r2SCAN+U run on Bi4CoFe3O12 [P1] finished: B_0 = 111 GPa
r2SCAN meta-GGA run on tetragonal Zr5Au4Al [P4/mmm] finished: B_0 = 120 GPa
r2SCAN+U run on tetragonal Ba2Fe2O5 [P4/mmm] finished: B_0 = 126 GPa
r2SCAN+rVV10 run on Ca6NiSb2 [P-62m] finished: B_0 = 39 GPa
r2SCAN meta-GGA run on orthorhombic Sc3RuIn [Fmmm] finished: B_0 = 78 GPa
r2SCAN meta-GGA run on rhombohedral Sr3TbRhO6 [R-3c] finished: B_0 = 118 GPa
r2SCAN meta-GGA run on Mg3N2 [P63/mmc] finished: B_0 = 117 GPa
r2SCAN+rVV10 run on monoclinic CrV2S6 [P2/c] finished: B_0 = 36 GPa
r2SCAN meta-GGA run on tetragonal CeRuAsO [P4/nmm] finished: B_0 = 95 GPa
r2SCAN meta-GGA run on NaH [Fm-3m] finished: B_0 = 24 GPa [experiment: bulk modulus 19.4 GPa (powder, high-pressure X-ray diffraction)]
r2SCAN meta-GGA run on orthorhombic BaCa2Ag2 [Cmc21] finished: B_0 = 26 GPa
r2SCAN meta-GGA run on cubic CrRh3 [Pm-3m] finished: B_0 = 241 GPa
r2SCAN+U run on rhombohedral TlFe3(SO4)2(OH)6 [R-3m] finished: B_0 = 50 GPa
r2SCAN meta-GGA run on cubic TaMnRuSn [F-43m] finished: B_0 = 236 GPa
r2SCAN meta-GGA run on rhombohedral KBO2 [R-3c] finished: B_0 = 38 GPa
r2SCAN+rVV10 run on hexagonal BaPdAs [P-6m2] finished: B_0 = 68 GPa
r2SCAN meta-GGA run on orthorhombic NaVOF4·H2O [Pna21] finished: B_0 = 21 GPa
r2SCAN meta-GGA run on tetragonal CrNi [P4/mmm] finished: B_0 = 159 GPa
r2SCAN meta-GGA run on monoclinic La4Pd2Ga5 [P2/m] finished: B_0 = 64 GPa
r2SCAN meta-GGA run on orthorhombic LaMg10Zn2 [Fmmm] finished: B_0 = 45 GPa
r2SCAN+rVV10 run on monoclinic ZrSe3 [P21/m] finished: B_0 = 38 GPa
r2SCAN meta-GGA run on monoclinic Ti8C2N [C2/m] finished: B_0 = 162 GPa
r2SCAN meta-GGA run on tetragonal Nb5Ru10ZnB4 [P4/m] finished: B_0 = 278 GPa
r2SCAN+rVV10 run on monoclinic Ba2TiTe4 [P21/m] finished: B_0 = 26 GPa
r2SCAN meta-GGA run on tetragonal BaRuSn3 [I4mm] finished: B_0 = 66 GPa
r2SCAN meta-GGA run on tetragonal HfNi2Si3 [I4/mmm] finished: B_0 = 178 GPa
r2SCAN meta-GGA run on orthorhombic BaTi4N6 [Cmcm] finished: B_0 = 202 GPa
r2SCAN+U run on monoclinic YFeF5 [C2/c] finished: B_0 = 93 GPa
r2SCAN meta-GGA run on orthorhombic V3Fe2Pt3 [Immm] finished: B_0 = 187 GPa
r2SCAN meta-GGA run on tetragonal SmZn2Al2 [I4/mmm] finished: B_0 = 88 GPa
r2SCAN+U run on SrFe2(SO3)4 [P2/m] finished: B_0 = 56 GPa
r2SCAN+rVV10 run on monoclinic PbAl2I2Br6 [C2/m] finished: B_0 = 10 GPa